DFT results

[r2SCAN] Zr₅Ge₃ (I4/mcm): ΔEf = -0.82 eV per atom
[r2SCAN] ordered Hf₀.₅Ti₀.₅Pd (I4/mmm): G-modulus = 49 GPa, tensile modulus = 132 GPa
[r2SCAN] ordered Ta₀.₅Nb₀.₅Au (P4mm): crystallographic density Dx = 15.70 g cm⁻³, decomposition energy (negative if stable) = 70 meV per atom, E_coh per atom = 5.41 eV per atom, electronic density of states at the Fermi level N(EF) = 0.75 per eV per atom
[PBEsol] ZrCuGe (I4/mmm): ΔEf = -0.67 eV per atom
[r2SCAN] Y2Be2O5 (C2/c), (021) surface: γ_surf = 1.32 J m-2
[r2SCAN] Li6AcSb3 (R-3m): crystallographic density Dx = 4.82 g cm⁻³, decomposition energy (negative if stable) = 5 meV per atom, E_coh per atom = 2.97 eV per atom
[r2SCAN+rVV10] antimony selenide bromide (R3m): crystallographic density Dx = 5.14 g cm⁻³, decomposition energy (negative if stable) = 47 meV per atom, E_coh per atom = 2.77 eV per atom [lab value: SbSeBr (Pnma): density 5.57 g/cm³ (298 K, X-ray)]
[r2SCANh] Ca₈Ge₁₅OsO₄₀ (Pm): ΔEf = -2.23 eV per atom
[r2SCAN] PbGd12In3O24 (R-3): ΔEf = -3.19 eV per atom
[r2SCAN+rVV10] cinnabar mercury(II) telluride (P3₁21): crystallographic density Dx = 8.84 g cm⁻³, decomposition energy (negative if stable) = 9 meV per atom, E_coh per atom = 1.78 eV per atom [lab value: HgTe (F-43m): density 8.17 g/cm³, cohesive energy 295 kJ/mol (heats of formation)]
[r2SCAN+rVV10] Hg₅(SO₄)S₄ (P1): bulk modulus K = 35 GPa
[the study of a defect (r2SCAN, against HSE06's band edges)] Li₅CuS₃ (C2/c), Ni_Cu: energy of formation of the defect with the Fermi energy at the gap centre, in the growth limit that favours it = 0.99 eV
[r2SCAN+rVV10] CsNi2Te3 (R-3m): average volume per atom = 29.6 Å³/atom
[r2SCAN] TlAgMgCdSe₄ (Pc), (210)-oriented surface: γ_surf = 0.34 J m-2
[r2SCAN] Lu₂MgHfO₆ (P2₁/c): crystallographic density Dx = 9.15 g cm⁻³, decomposition energy (negative if stable) = 56 meV per atom, E_coh per atom = 7.00 eV per atom
[r2SCAN] Ti₂₉N₃₁ (P4/mmm): ΔEf = -1.86 eV per atom
[r2SCAN] Ba₂Pd₃PtTl₂In₂ (Pm), (013)-oriented surface: γ_surf = 0.73 J m-2
[PBEsol] Sc₁₅VReRu₈Pt₇ (R3m): bulk modulus K = 165 GPa
[r2SCAN] LaCoGe (P4/nmm), no spin: average volume per atom = 20.7 Å³/atom [lab value: LaCoGe (P4/nmm): volume 20.60 Å³/atom (diffraction)]
[r2SCAN+rVV10] AlV₂O₆F·2H₂O (C2/m): bulk modulus K = 33 GPa
[r2SCAN+rVV10] Li₂Co₂Ga₃ (I4/mmm): average volume per atom = 13.2 Å³/atom
[r2SCAN] Y7InN7 (I4/mmm): elongation of the equilibrium morphology = 1, flatness of the crystal's equilibrium form = 5.87, proportion of the equilibrium particle surface occupied by the dominant facet type = 74 %, average surface energy of the equilibrium crystal shape = 0.40 J m-2, formation energy ΔEf for a 5 nm crystallite = -1.705 eV per atom, Wadell sphericity of the Wulff polyhedron = 0.56
[r2SCAN] ScHfN₂ (P4/mmm): calculated band gap = 0.00 eV
[r2SCAN, against HSE06's band edges] HfZrSi2O8 (I-4m2), S on Si's site: depth of the donor charge transition level from the CBM = 2.61 eV, acceptor ionization energy ΔEA from the valence band edge = 4.78 eV, ionisation energy of the defect's deepest level with respect to the closer band edge = 2.61 eV
[r2SCAN+rVV10] Sr4LaSbTe2Se2 (R3m): magnetic moment per atom = 0.00 μB per atom
[HSE06] LiAlTeSe (Pna21): calculated smallest direct band-gap energy Eg,dir = 3.73 eV
[r2SCAN+rVV10] LiBiS₂ (C2/c): ΔEf = -0.87 eV per atom
[r2SCAN] TiV₃Pt₈ (Amm2): average volume per atom = 14.8 Å³/atom
[r2SCAN+rVV10] FeB-type lanthanum monosilicide (Pnma), (211)-oriented surface: γ_surf = 1.10 J m-2
[derived from a search for surface states (r2SCAN+rVV10)] monoclinic thallium indium sulfide: surface band gap as a percentage of the bulk gap at the semi-local level = 100 %
[r2SCAN, with HSE06's ε∞] gadolinium orthotantalate (P2₁/c): ε(0) = 33.7
[r2SCAN] Na₂ZnF₄ (Fd3̄m): bulk modulus K = 59 GPa